Computed values

Calculations on WMo2Cr (F-43m) (-2.25% biaxial strain in the (001) plane, other dimensions held) with HSE06 hybrid DFT yield a calculated band gap of 0.00 eV.
Calculations on rhombohedral InGaAl2N4 (R3m, #160) (under biaxial strain of -3.6% in the (0001) plane) with PET-OMAD-S (machine-learned potential) yield an average volume per atom of 11.3 A^3/atom.
With r2SCAN meta-GGA, we obtain for orthorhombic Nb2Ni2SiGe (Imma, #74) a mean interatomic distance between germanium and its 4 nearest neighbouring atoms of 2.358 Å.
With DFT (PBEsol), we obtain for tetragonal ordered Cd1.5Zn0.5Au (P4/mmm, #123) an unscreened plasma energy averaged over polarisation directions of 7.678 eV, an unscreened plasma energy in the basal plane of 7.938 eV, a Drude ħω_p (c-axis component) of 7.131 eV, a ρ0λ averaged over transport directions of 10.86 10⁻¹⁶ Ω m², a resistivity–mean free path product in the basal plane of 10.21 10⁻¹⁶ Ω m² and a bulk resistivity × MFP, c direction of 12.42 10⁻¹⁶ Ω m².
With r2SCAN+SOC, we obtain for RbK2ScBr6 (R3) (remark: doubtful) an electron effective mass of 5.70 m_e.
With r2SCAN0+SOC, we obtain for HP-bismuth trioxide a calculated band gap of 3.70 eV. As measured, Bi2O3 (phase not stated) has a band gap of 2.8 eV (300 K, direct).
Calculations on rhombohedral Mg5S2Se2Te (R3m, #160) with HSE06 hybrid DFT yield an E_f of -1.37 eV atom⁻¹.
With Tersoff (force field), we obtain for SiO2 (C2) (-0.8% biaxial strain in the (010) plane) an average volume per atom of 15.8 A^3/atom. Measurements on unstrained SiO2 (P3221) find a volume of 12.58 Å³/atom (298 K, diffraction).
Calculations on rhombohedral LuInSe2 (R-3m, #166) with DFT (PBEsol) (remark: without LO-TO splitting) yield a top zone-centre optical mode of 165 cm^-1.
Calculations on Hf3C2F (P-3m1) with r2SCAN meta-GGA yield a calculated band gap of 0.00 eV.
With HSE06 hybrid DFT, we obtain for hexagonal ZnMoN2 (P63/mmc, #194) (under biaxial strain of -0.75% in the (10-10) plane) a calculated direct gap Eg,dir of 2.422 eV, a strain-induced change in total energy of 1.998 meV per atom and a direction-averaged in-plane stress σip (positive for tension) of -4.447 GPa.
With r2SCAN meta-GGA, we obtain for cubic PdSnSb (F-43m, #216) (constrained to the NiSnSb lattice) an average DOS within approximately ±0.2 eV of the Fermi level of 0.518 states/eV per atom and a mean carrier speed at the Fermi energy of 7.803 10⁵ m/s.
With DFT (PBEsol), we obtain for orthorhombic indium(III) phosphate (InPO4) (Cmcm, #63) (constrained to the BiPO4 lattice) a lowest zone-center optical phonon frequency (negative if imaginary) of -60.22 cm^-1.
Calculations on trigonal VWSe2Te2 (P3m1, #156) with HISS yield a net magnetization of 0.22 μB/atom.
Calculations on RhPt3 (I4/mmm) with HSE12s yield an average DOS within approximately ±0.2 eV of the Fermi level of 1.284 states/eV per atom and a mean carrier speed at the Fermi energy of 3.867 10⁵ m/s.
With B1WC, we obtain for cubic Rb2SCl6 (Fm-3m, #225) (+0.5% uniaxial deformation along [111]) a calculated band gap of 3.04 eV.